Simulation summary

compound; symmetry; system; method; remark; result; measured
CTaTi; Imma; (001) plane strained biaxially by +1.5%; PBEsol; doubtful: the average over energy may be far from the value at the Fermi level itself, and can even change the other way; near-Fermi-level density of states (DOS, window half-width ≈ 0.4 eV) 0.614 states/eV per atom; -
wurtzite aluminum nitride; -; -; PBE+D3; -; "lowest zone-centre optic mode frequency (negative when imaginary) 238.9 cm⁻¹; average ε∞ 4.515; orientationally averaged refractive index in the long-wavelength limit 2.125; optical birefringence (extraordinary minus ordinary) 0.052"; electronic permittivity = 4.6, refractive index = 2.15 (at 413.3 nm)
TiPdGe2; Pmn21; +3.38% shear strain between [001] and [100]; PET-OMAD-S (machine-learned potential); -; "strain energy Es 1.305 meV atom⁻¹; shear stress τ 0.819 GPa"; -
Al3InO6; R3; at the lattice parameters of InGa3O6; PBEsol; -; "nearest-neighbor distance averaged over all atoms 1.956 Å; mean bond length between the Al site and its 6 nearest neighbours 2.000 Å"; -
polar orthorhombic zirconia; -; -; PBEsol; -; theoretical density 6.118 g/cm3; ZrO2 (phase not stated): density = 5.7 g/cm³ (298 K)
CdHgMg2Te4; Cm; (010) plane strained biaxially by +1%; GLLB-SC; -; me* 0.14 mₑ; -
AsIn2P; P3m1; -; PBE; -; incompressibility 53 GPa; -
InLiOTe; Pmm2; -; LDA; -; "speed of sound (shear waves, polycrystal) 1.547 km/s; Debye temperature from elastic constants 190.6 K"; -
MoO8Pb2W; I-4; -; PET-OMat-S (machine-learned potential); -; "elastic modulus C44 21.24 GPa; Poisson's ratio (Voigt–Reuss–Hill average) 0.344; longitudinal sound velocity vl (polycrystalline) 3.646 km/s; speed of sound (shear waves, polycrystal) 1.776 km/s; Debye temperature from elastic constants 237.6 K"; -
manganese metastannate; R3c; -; WC; doubtful; near-Fermi-level density of states (DOS, window half-width ≈ 0.2 eV) 0.085 states/eV per atom; -
Mg7SeTe6; R-3m; -; PBE; -; "a-axis lattice constant 4.179 Å; unit-cell parameter c 71.60 Å; theoretical density 4.668 g/cm3; nearest-neighbor distance averaged over all atoms 2.946 Å; shortest Se–neighbor distance in the first coordination shell 2.854 Å; distance from selenium to the furthest atom in its first coordination sphere 2.854 Å"; -
CuI4Na3; R-3m; -; PBE0+D3(BJ)-ATM; -; calculated smallest direct gap 4.018 eV; -
BiSbSTe2; -; sheet, -1% biaxial strain in its plane; PBE; -; "strain energy Es 1.904 meV atom⁻¹; mean in-plane 2D stress (positive = tensile) -0.861 N/m"; -
wurtzite boron nitride; -; +3% [0001] uniaxial strain, lateral dimensions fixed; PBE+D3(BJ); -; "strain energy Es 15.95 meV atom⁻¹; uniaxial stress (tension positive) 27.81 GPa"; -
zincblende beryllium sulfide; F-43m; -; PET-MAD-S 1.6 (machine-learned potential); without LO-TO splitting; highest-frequency Γ mode without LO–TO splitting 569 cm⁻¹; -
Al4Cu3Ni; P4/mmm; (110) plane strained biaxially by -1.5%; PET-OMat-S (machine-learned potential); -; "strain energy Es 4.285 meV atom⁻¹; average in-plane stress (σxx + σyy)/2 (tensile > 0) -3.623 GPa"; -
rubidium cadmium fluoride; Pm-3m; at the lattice parameters of CsCdF3; PBE; without LO-TO splitting; highest-frequency Γ mode without LO–TO splitting 338 cm⁻¹; -
magnesium oxide; R-3m; -; r2SCAN; doubtful: it includes the strain energy of another functional's geometry; enthalpy of formation -2.97 eV/atom; MgO (Fm-3m): formation enthalpy = -601.7 kJ/mol, or -3.118 eV/atom (298 K, Kubaschewski thermochemical tables)
GeN8Sn5; F-43m; +3% [001] uniaxial strain, lateral dimensions fixed; SCAN; -; calculated energy band gap 0.34 eV; -
Ge2S5SbSc; P3m1; -; LDA; -; average volume per atom 20.0 Å³/atom; -
L12 Fe3Ga; Pm-3m; -; MACE-MPA-0 (machine-learned potential); -; average volume per atom 12.3 Å³/atom; volume = 12.67 Å³/atom (diffraction)
Al2HfO6Pb; Imm2; -; PBE; -; enthalpy of formation -2.61 eV/atom; -
AgZn; Pm-3m; at the lattice parameters of MnZn; optB86b-vdW; -; "near-Fermi-level density of states (DOS, window half-width ≈ 0.2 eV) 0.217 states/eV per atom; mean magnitude of the group velocity on the Fermi surface 15.33 10⁵ m/s"; -
La2LuO6Sc; Pm; -; r2SCAN; doubtful: it includes the strain energy of another functional's geometry; enthalpy of formation -3.80 eV/atom; -
CMoNTi3; Imm2; under uniaxial strain of -1.5% in the [010] direction; PBEsol; -; average volume per atom 12.4 Å³/atom; -
Be5HgTe6; Cm; -; r2SCAN; -; mean bond length between the Be site and its 4 nearest neighbours 2.472 Å; -
GaInO3; R3c; (11-20) plane strained biaxially by -1.5%; PBE; -; "strain energy Es 4.609 meV atom⁻¹; average in-plane stress (σxx + σyy)/2 (tensile > 0) -4.103 GPa"; -
SnGe; P63mc; -; revTPSS; -; enthalpy of formation 0.03 eV/atom; -
TaN; P63/mmc; -; WC; -; "near-Fermi-level density of states (DOS, window half-width ≈ 0.2 eV) 0.254 states/eV per atom; mean magnitude of the group velocity on the Fermi surface 4.885 10⁵ m/s"; -
BaSrZrTiO6; F-43m; -; SevenNet-l3i5+D3(BJ) (machine-learned potential); -; enthalpy of formation -3.25 eV/atom; -
KLiTa2O6; R3; +2.4% biaxial strain in the (0001) plane, other dimensions held; PBE; -; calculated energy band gap 2.82 eV; -
CuHf2Ni; Amm2; (010) plane strained biaxially by +1.6%; PBEsol; -; "a-axis lattice constant 4.131 Å; lattice constant b 3.157 Å; unit-cell parameter c 9.972 Å; theoretical density 12.24 g/cm3; nearest-neighbor distance averaged over all atoms 2.635 Å; shortest Hf–neighbor distance in the first coordination shell 2.679 Å"; -